* cubic perovskite barium iridate: HSE06 formation enthalpy -1.51 eV/atom
* Ba₂GaSe₄ (space group P2₁/c): RPBE formation enthalpy -1.40 eV/atom
* HgCdSBr (space group Cmmm): revPBE formation enthalpy -0.46 eV/atom
* scandium aluminate perovskite (space group Pnma): LDA formation enthalpy -3.68 eV/atom
* weissbergite (TlSbS2) (space group P-1): OFR2 formation enthalpy -0.37 eV/atom
* rock-salt terbium nitride: revTPSS formation enthalpy -1.75 eV/atom [measured: formation enthalpy -350 kJ/mol (powder, 298 K, oxide melt solution calorimetry)]
* defect chalcopyrite HgGa2Se4 (space group I-4): BLYP formation enthalpy -0.46 eV/atom
* Cs₃Bi₂I₆Cl₃ (space group P3̄m1): PBEsol formation enthalpy -1.14 eV/atom
* HoVO4 (space group I41/amd): PBEsol formation enthalpy -3.11 eV/atom
* ThRh₃ (space group Pm3̄m): MACE-MPA-0 (a learned potential that was trained on PBE), at its own relaxed structure and not DFT's formation enthalpy -0.72 eV/atom [measured: formation enthalpy -321.7 kJ/mol (cubic, 298 K)]
* Ce₃Al (space group P6₃/mmc): r²SCAN+D4 formation enthalpy -0.20 eV/atom [measured: formation enthalpy -108 kJ/mol (powder, 300 K, direct isoperibol calorimetry)]
* α-tungsten monoboride: rVV10 formation enthalpy -0.30 eV/atom [measured: formation enthalpy -17 kcal/mol (298 K)]
* α-MnMoO4 (space group C2/m): PBE formation enthalpy -1.85 eV/atom [measured: formation enthalpy -284.8 kcal/mol (298 K, solution calorimetry)]
* D022 NbAl3 (space group I4/mmm): r²SCANh formation enthalpy -0.53 eV/atom
* tetragonal SrC2 (space group I4/mmm): HSEsol formation enthalpy 0.03 eV/atom [measured: formation enthalpy -84 kJ/mol (tetragonal)]
* ilmenite-type manganese titanate: vdW-DF-cx formation enthalpy -2.53 eV/atom [measured: formation enthalpy -1358 kJ/mol (trigonal, 298 K)]
* orthorhombic potassium cyanide (space group Pmmn): PBEsol formation enthalpy -0.22 eV/atom [measured: KCN (Fm-3m): formation enthalpy -113 kJ/mol (298 K)]
* YFe₃ (space group R3̄m): B3LYP formation enthalpy -0.01 eV/atom
* stolzite (lead tungstate): r²SCANh formation enthalpy -2.05 eV/atom [measured: formation enthalpy -1121.3 kJ/mol, or -1.9369 eV/atom (tetragonal, 298 K)]
* UB₄ (uranium tetraboride) (space group P4/mbm): optB86b-vdW formation enthalpy -0.51 eV/atom [measured: formation enthalpy -58.7 kcal/mol (298 K)]
* BaPd(IO3)4 (space group P1): r²SCAN+rVV10, corrected for spin-orbit coupling formation enthalpy -0.77 eV/atom
* B19 TiPd (space group Pmma): r²SCAN formation enthalpy -0.55 eV/atom
* BaSnS2 (space group P21/c): r²SCAN+rVV10, corrected for spin-orbit coupling formation enthalpy -1.53 eV/atom
* Pb₇O₄(BO₃)Br₃ (space group C2/c): r²SCAN formation enthalpy -1.45 eV/atom
* rock-salt chromium nitride: MS2 formation enthalpy -0.83 eV/atom [measured: formation enthalpy -123.1 kJ/mol (298 K)]
* La₃Si₂ (space group P4/mbm): BLYP formation enthalpy -0.56 eV/atom
* RbAuI₃ (space group C2/m): optB88-vdW formation enthalpy -0.70 eV/atom
* CsCl-type thallium iodide: rev-vdW-DF2 formation enthalpy -0.63 eV/atom [measured: TlI (Cmcm): formation enthalpy -124 kJ/mol]
* NaCl-type samarium monosulfide, 4f electrons in the valence: r²SCAN+rVV10 formation enthalpy -2.50 eV/atom [measured: formation enthalpy -103.2 kcal/mol (298 K)]
* antifluorite lithium sulfide (space group Fm3̄m): RPBE formation enthalpy -1.30 eV/atom [measured: formation enthalpy -441.4 kJ/mol (298 K)]
* orthorhombic arsenic pentoxide: r²SCAN formation enthalpy -1.19 eV/atom [measured: formation enthalpy -217.9 kcal/mol (291 K)]
* orthorhombic antimony selenide: r²SCAN, corrected for spin-orbit coupling formation enthalpy -0.28 eV/atom [measured: formation enthalpy -128.7 kJ/mol (298.15 K)]